Within rVV10, ScAlGe [I4/mmm] is found to have an electronic DOS in a window of about ±0.2 eV centered on the Fermi energy of 0.419 states/eV per atom.
Within optPBE-vdW, SO2 [C2/c] (remark: without LO-TO splitting) is found to have an ω_max(Γ) of 852 1/cm. Measurements on SO2 (Aea2) find a highest zone-centre phonon of 1322 cm⁻¹ (infrared absorption).
Within DFT (PBEsol), Y6Sb3Te2Se [C2/m] is found to have an aggregate compressional wave velocity V_P of 4.422 km s⁻¹, a speed of sound (shear waves, polycrystal) of 2.492 km s⁻¹ and a θ_D^el of 273.4 K.
Rb2AuAgS2 (rubidium gold silver sulfide) [C2/m] was studied in DFT (PBEsol), where its lowest optical phonon frequency at Γ (imaginary shown as negative) equals 27.11 1/cm, its mean high-frequency relative permittivity equals 4.580 and its direction-averaged n(0) equals 2.140.
Within optPBE-vdW, wurtzite BN (strained +2.25% in shear between [1-100] and [11-20]) is found to have a calculated band-gap energy of 5.3 eV. When unstrained BN (P63/mmc) is measured, the optical gap is 5.96 eV (deep-UV photoluminescence).
HfNbSi2As2 [P4mm] was studied in r2SCAN meta-GGA, where its enthalpy of formation equals -0.7 eV per atom.
Cu2FeBr4 (copper iron bromide) [I-42m] was studied in LDA+U, where its net magnetic moment μ equals 0.0 Bohr magnetons per atom.
ordered InAs0.2Sb0.8 [R3m] (at the lattice parameters of Ga5AsSb4) was studied in SG4, where its electronic DOS in a window of about ±0.2 eV centered on the Fermi energy equals 0.031 states/eV per atom.
Cd2HgS2Te [I-4m2] was studied in r²SCAN+rVV10, where its cell volume per atom equals 28 Å³/atom.
Within HSE06 hybrid DFT, Hf3Zn2In [P4/mmm] (+1% uniaxial strain along [001]) (remark: without LO-TO splitting) is found to have an ω_max(Γ) of 180 1/cm.
Zr2NbN3 (zirconium niobium nitride) [Immm] was studied in vdW-DF-C09, where its cell volume per atom equals 11 Å³/atom.
Within revTPSS, LiCdIrH6 [F-43m] is found to have a cell volume per atom of 9 Å³/atom.
IrCoSi2 [Pmn21] was studied in HISS, where its electronic DOS in a window of about ±0.2 eV centered on the Fermi energy equals 0.046 states/eV per atom.
Within r2SCAN meta-GGA, K3PbSe3 (potassium lead selenide) [C2/m] is found to have a Γ-point frequency of the computational cell's topmost phonon branch of 207.9 1/cm.
BaMg4Ge2Si [P4/mmm] was studied in DFT (PBEsol) (remark: doubtful), where its phonon resistivity ρ_ph perpendicular to c at T = 300 K equals 62.69 micro-ohm cm, its phonon-limited resistivity along the c axis at 300 K equals 83.10 micro-ohm cm, its electron-phonon interaction constant lambda equals 0.294 and its electronic mean free path ℓ at 300 K equals 12.00 nm.
Within DFT (PBEsol), intermetallic MgCuIn [F-43m] (remark: without LO-TO splitting) is found to have an ω_max(Γ) of 225 1/cm.
Within HSE06 hybrid DFT, intermetallic Au2Cu [P-1] is found to have an electronic DOS in a window of about ±0.4 eV centered on the Fermi energy of 0.226 states/eV per atom.
PbSH2 [Cm] was studied in r²SCAN+rVV10 (remark: doubtful: it relaxed to a cell whose proportions differ from the given one's by over 8%), where its lowest optical phonon frequency at Γ (imaginary shown as negative) equals -92.76 1/cm.
Within r2SCAN meta-GGA, Sn5HgSe6 (tin mercury selenide) [C2/m] is found to have an electronic DOS in a window of about ±0.4 eV centered on the Fermi energy of 0.257 states/eV per atom.
ScAl2Si (scandium aluminum silicide) [Cmcm] was studied in HSE06 hybrid DFT, where its lowest optical phonon frequency at Γ (imaginary shown as negative) equals 129.8 1/cm.
Within HSE06+D3(BJ), BiGaO3 (bismuth gallium oxide) [R-3] is found to have a calculated direct band gap of 4.276 eV, a directionally averaged hole effective mass (harmonic mean) of 1.285 mₑ, an arithmetic mean of the Voigt and Reuss shear moduli of 36.11 GPa, an aggregate Young's modulus Y (VRH) of 89.20 GPa, an elastic stiffness coefficient c11 of 202.7 GPa and an elastic stiffness coefficient c12 of 77.48 GPa.
Within HSE06 hybrid DFT, MgZn2O3 (magnesium zinc oxide) [I-4m2] (at 5 GPa) is found to have a calculated band-gap energy of 3.3 eV. In experiments on MgZn2O3 (alloy, P63mc), the band gap is 3.99 eV (film, optical transmission).
Mg2Si (magnesium silicide) [Fm-3m] ((111)-plane biaxial strain: -1%) was studied in r2SCAN meta-GGA (remark: without LO-TO splitting), where its ω_max(Γ) equals 300 1/cm. Experiment gives unstrained Mg2Si (Fm-3m) a highest zone-centre phonon of 267 cm⁻¹ (at 300 K).
Nb2AlN (niobium aluminum nitride) [P6_3/mmc] was studied in DFT-LDA, where its cell volume per atom equals 14 Å³/atom.
Within MVS, CsTlGeCl5Br [Imm2] is found to have a directionally averaged hole effective mass (harmonic mean) of 1.400 mₑ.
paraelectric BaAl2O4 (+3% [0001] uniaxial strain, lateral dimensions fixed) was studied in HSE06 hybrid DFT, where its calculated band-gap energy equals 5.6 eV. As measured, unstrained BaAl2O4 (P63) has a band gap of 5.8 eV (approximate).
Within r2SCAN meta-GGA, Sn3O2I2 [C2/m] is found to have an electron effective mass m* of 0.33 mₑ.
In3SbAs2 [I-4m2] was studied in DFT (PBEsol), where its cell volume per atom equals 30 Å³/atom.
Ga3AlAsSb2P [Pm] was studied in HISS+SOC, where its electron effective mass m* equals 0.18 mₑ.
Within DFT (PBEsol), CuCdGaS3 (copper cadmium gallium sulfide) [Cm] ((001)-plane biaxial strain: +3%) is found to have a lowest optical phonon frequency at Γ (imaginary shown as negative) of 59.95 1/cm.
Within SCAN+rVV10, MoV2S6 [R-3] is found to have a cell volume per atom of 17 Å³/atom.
Bi2Te2O7 [C2/m] (ε_[100] = -2%, uniaxial) was studied in PET-MAD-S 1.6+D3(BJ) (machine-learned potential), where its cell volume per atom equals 16 Å³/atom.